Simulation summary

According to vdW-DF, Cd_Bi (8-fold site) in Bi3 Br1 O4 [P4/mmm, No. 123] (1-in-12 replacement) has a theoretical widest DOS gap near the Fermi level EF of 0.989 eV and a theoretical HOMO-LUMO energy gap ΔEHL of 0.000 eV.
At the r²SCAN level, a neutral Te vacancy in MgHgTe2 [P-4m2] (32-atom cell) shows a theoretical widest DOS gap near the Fermi level EF of 1.218 eV and a theoretical HOMO-LUMO energy gap ΔEHL of 1.218 eV.
At the r²SCAN+SOC level, Ge_Al (next to 3 Cu and 3 Pt) in Al6 Cu1 Ni1 Pt2 [P3m1, No. 156] (1-in-24 replacement) shows a substitution energy E_sub of 1.52 eV.
According to BLYP+D3, P_N (site 2 of 3) in Al2 As5 Ga6 N3 [P1, No. 1] (1-in-6 replacement) (remark: doubtful: it includes the strain energy of another functional's geometry) has a substitution energy E_sub of 0.08 eV.
According to r²SCAN+D3(BJ)-ATM, v_V^{0} in V2 W1 [I4/mmm, No. 139] (27-site supercell, μ_V at the V-rich limit) has an energy of formation of 3.53 eV.
According to MACE-MPA-0 (machine-learned potential), the (100) surface of Sc2Ga3AlN6 [C2/m] (13.6 Å film) has an E_surf of 1.68 J m⁻².
At the HSE06 level, Nb_Ta^{0} in ordered Ta0.125Nb0.875 [I4/mmm, No. 139] (periodic cell with 32 atoms) shows an electronic DOS in a window of about ±0.4 eV centered on the Fermi energy of 1.208 states/eV per atom.
According to HSE06, In1 N4 Sc2 Y1(1 1 0) surface [Imma, No. 74] (6.9 Å thin film) has a CBM depth below vacuum of 2.00 eV.
According to GFN1-xTB (tight binding), P substituting for Si (next to 1 C) in GeSi6C [Amm2] (1 in 24) has an electronic DOS in a window of about ±0.4 eV centered on the Fermi energy of 0.150 states/eV per atom.
According to PBEsol, Zr_Pd^{0} in Pd1 S4 Zr2 [I4_1/amd, No. 141] (28-atom cell, chemical potentials of the pure elements) has an energy of formation of -0.85 eV.
At the r²SCANh level, S_Cl (site 2 of 2) in As1 Cl5 Fr2 [I4mm, No. 107] (1-in-20 replacement) shows a theoretical widest DOS gap near the Fermi level EF of 2.421 eV, a theoretical HOMO-LUMO energy gap ΔEHL of 1.359 eV, a total spin moment ms of the cell of 1 μ_B and a largest on-site spin moment of 0.220 μ_B.
At the HSE12s level, a (001)-oriented slab of Nb3 Ti3 Zr1 (thickness: approx. 15 Å, indexing: ordered cell, substitution: Ta for outermost Zr) shows a work function Φ of 3.67 eV.
At the mTASK level, a sheet of TiSnPtS6 [R3] (3 layers) shows an electron effective mass of 1.22 mₑ.
At the vdW-DF-cx level, In_i^{0} in C2 In3 La9 [P-3m1, No. 164] (periodic cell with 28 atoms) shows an electronic DOS in a window of about ±0.4 eV centered on the Fermi energy of 0.840 states/eV per atom.
According to rMS-RPBEl, HfTi4C2N3 [R3m] has an electronic DOS in a window of about ±0.4 eV centered on the Fermi energy of 0.323 states/eV per atom.
According to SevenNet-0 (machine-learned potential), Zr substituting for Ni in Ni3In [Pm-3m] (1 in 24) has a substitution energy E_sub of -1.32 eV.
At the TASK level, a neutral V-on-Mo antisite in TaVMoC2 [R3m] (35-atom cell) shows an electronic DOS in a window of about ±0.4 eV centered on the Fermi energy of 0.549 states/eV per atom.
At the PBEsol level, V_Cd^{0} (site 4 of 4) in Cd4 Hg1 S6 Zn1 [P3m1, No. 156] (36-atom cell, chemical potentials of the pure elements) shows an energy of formation of 3.73 eV.
According to vdW-DF-C09, Cs2 F4 V1(0 0 1) surface [I4/mmm, No. 139] (21.9 Å thin film) (remark: not the ground state) has a largest on-site spin moment of 2.705 μ_B.
According to HSE06, a (100)-oriented slab of Nb1 Rh5 (approximately 8 Å thick, with Ta on the outermost Nb sites) has a work function Φ of 4.85 eV.
At the PBEsol+SOC level, Co2 Ni1(0 0 1) surface [I4_1/amd, No. 141] (5.2 Å thin film) shows an E_surf of 2.83 J m⁻².
According to r²SCAN, a (0001) film of HfSi2 (about 11 Å thick, with V for the outermost Hf) has a total magnetic moment per atom of 0.22 μB per atom.
According to r²SCAN, Y_Hf in F6 Hf1 Mn1 [Fm-3m, No. 225] (1-in-4 replacement) has a total spin moment ms of the cell of 19 μ_B and a largest on-site spin moment of 4.447 μ_B.
According to PBEsol, L21 YAg2In has a cell volume per atom of 20.4 Å3/atom. Experimentally, it has a volume of 20.66 Å³/atom (diffraction).
According to r²SCAN+D4, a neutral Ga vacancy (site 2 of 5) in Ga5AlP5Sb [Pmm2] (24-atom cell) (remark: doubtful: the moment doesn't fit the electron count, so bands are partly filled on this k-mesh) has a total spin moment ms of the cell of 1.466 μ_B and a largest on-site spin moment of 0.221 μ_B.
At the HSE12 level, Cu1 Ga3 Gd1(1 0 0) surface [I4mm, No. 107] (4.1 Å thin film) shows a spin polarisation of the electronic states near the Fermi level of -21.75 % and a largest on-site spin moment of 7.152 μ_B.
According to PBEsol, Cu_i^{0} in Ac1 K2 La1 S4 [P2/m, No. 10] (32-atom cell, chemical potentials of the pure elements) has an energy of formation of 1.90 eV.
At the HSE06 level, K2UBr6 [Fm-3m] (remark: doubtful: it includes the strain energy of another functional's geometry) shows an E_f of -1.76 eV atom⁻¹.
At the r²SCAN level, NbV3Cu8 [C2/m] shows a crystal density of 8.393 g/cm3, an average nearest-neighbour interatomic distance of 2.458 Å, a lattice constant a of 8.416 Å, a b lattice parameter of 7.662 Å, a length of lattice vector c of 4.643 Å and a lattice parameter β (conventional cell) of 94.60 degrees.
According to r²SCAN, a (100)-oriented slab of S1 Zr1 (with a thickness of about 9 Å) has a work function Φ of 3.21 eV.
At the PBEsol level, Lu1 P1 Pt1(11-20) surface [P-6m2, No. 187] (6.1 Å thin film) shows an E_surf of 1.62 J m⁻².
At the SOGGA level, Pb_Sb in a sheet of Sb1 Sc1 Se3 (1-in-4 replacement) shows a substitution energy E_sub of 0.05 eV.